Compound, Space group, Case, Functional, Remark, Result, experiment
orthorhombic LaFeO3, Pnma, -, HSE06, -, computed E_g^dir 3.64 eV; ρ 6.65 g/cm3; ΔE vs. competing phases -57 meV/atom, density = 6.63 g/cm³ (orthorhombic)
HgGeS, Pmmn, neutral S vacancy, r²SCAN+rVV10, -, M_tot(with vacancy) − M_tot(pristine) 0.00 μ_B, -
InSnCl3, R-3, -, rev-vdW-DF2, -, magnetic moment per atom 0.00 μB/atom, -
CoHg8Ag16Si7O32, P1, -, r2SCAN, -, shear modulus G 16 GPa; elastic modulus 44 GPa, -
Au2BaGe2, I4/mmm, neutral Au vacancy, r2SCAN, -, M_tot(with vacancy) − M_tot(pristine) 0.00 μ_B, -
PtC8S4F12, P2_1/c, (1 0 -1) surface, r²SCAN+D4, -, surface energy σ 0.09 J/m2, -
NaLaP2S6, P-31c, -, r2SCAN, -, cell volume per atom 26.2 Å³/atom, -
trimanganese silicide (Mn3Si), I4/mmm, -, r2SCAN, -, cell volume per atom 12.0 Å³/atom, Mn3Si (Fm-3m): volume = 11.67 Å³/atom (diffraction)
YNaI4, P2/c, (1 0 0) surface, r2SCAN, -, surface energy σ 0.02 J/m2, -
aluminum arsenide (AlAs), -, -, "derived from HSE06, and from the study of doping limits (r²SCAN, against HSE06's band edges)", -, energy difference between the n-type and p-type doping limits 2.99 eV, -
Nb2CaO4, Pbcm, (0 1 0) surface, r2SCAN, -, E_vac − E_CBM (semilocal DFT) 0.44 eV; ionization potential (semilocal DFT) 1.96 eV, -
BiSbTe3, P2/m, (0 0 1) surface, r²SCAN+rVV10, -, ionization potential 5.38 eV, -
Cu2PSe3, P2_1/c, -, r²SCAN+rVV10, -, E_f -0.07 eV/atom, -
Ag2GeSeS2, Cmc2_1, Cr substitutional on Ag, "the study of a defect (r²SCAN, against HSE06's band edges)", -, "defect formation energy for a midgap Fermi level, minimized over the allowed atomic chemical potentials 1.34 eV", -
Fe16Hf6Si7, Fm-3m, -, r2SCAN, -, ρ 9.34 g/cm3; ΔE vs. competing phases 61 meV/atom; cohesion energy 5.44 eV/atom; total DOS at the Fermi energy 0.69 per eV per atom, -
HfZrN2, R-3m, interstitial H, revTPSS, -, binding energy (BE) of one additional H atom -1.40 eV; ΔV on adding one H atom 3.0 Å3; difference in total cell magnetic moment (with minus without one interstitial H atom) 0.00 μ_B, -
ZnCd2MgTe4, I-4, -, a search for surface states (r²SCAN), may differ on a face or cut of like energy, computed intrusion of empty surface bands into the bulk gap 0.00 eV; computed energy by which filled surface states extend into the bandgap 0.00 eV; computed portion of the bandgap spanned by surface states 0.00 eV, -
Ga7BiGd24O48, Cm, (0 2 1) surface, r2SCAN, -, surface energy σ 0.99 J/m2, -
Mg16Si8C, Pm, spin-paired calculation, r2SCAN, -, E_f -0.04 eV/atom, -
LaHBrF, R-3m, -, "PBEsol ΔSCF, scaled to measurement", -, predicted lowest Ce³⁺ 4f → 5d excitation energy 4.17 eV, -
IrTi16Hf7O48, P1, -, r2SCAN, -, E_f -3.32 eV/atom, -
β-digallium triselenide, -, -, HSE06, -, computed E_gap 1.94 eV, "band gap = 2.04 eV (β, 77 K, indirect, electroabsorption)"
TlLu3C, Pm-3m, (2 1 0) surface, r2SCAN, -, work function φ 3.20 eV, -
Ba2Ag(PO4)2, C2/m, -, HSE06, -, computed E_gap 2.23 eV, -
GaTe, I4/mcm, face: (0 0 1), "a learned potential, on slabs that it relaxed and DFT didn't", -, "average surface energy of the equilibrium crystal shape from slabs relaxed with a machine-learned potential rather than DFT 0.39 J/m2; Wulff area fraction of the main facet family from slabs relaxed with a machine-learning potential but not with DFT 25 %; equilibrium morphology flatness from MLFF-optimised slabs without DFT re-optimisation 1; equilibrium crystal shape (ECS) elongation from MLFF-relaxed slabs without DFT relaxation 1.72; sphericity of the equilibrium crystal shape from slabs relaxed with a machine-learning potential rather than DFT 0.93; {001} contribution to the surface area of the equilibrium crystal shape (ECS), from slabs optimized with an ML potential rather than DFT 0.00 %", -
Ta2BaRb2O7, I4/mmm, (0 0 1) surface, r2SCAN, -, surface energy σ 0.16 J/m2, -
Hf7TiO16, P1, no spin, r²SCAN0, -, computed E_gap 5.85 eV, -
NaCl-type zirconium monoarsenide, -, -, r2SCAN, -, magnetic moment per atom 0.00 μB/atom, -
GaInAg2O4, P2/m, -, "r²SCAN, without spin-orbit coupling, over all directions", -, CBM effective mass 0.34 mₑ, -
β-bismuth niobate, -, -, DD-r²SCANH with spin-orbit coupling, -, DD-r2SCANH minimum direct gap minus fundamental gap 0.01 eV, -
ordered CdTe0.2S0.8, I-4, (1 3 0) surface, r²SCAN+rVV10, -, surface energy σ 0.65 J/m2, -
dizirconium silicide (Zr2Si), I4/mcm, (1 0 1) surface, PBEsol, -, work function φ 3.39 eV, -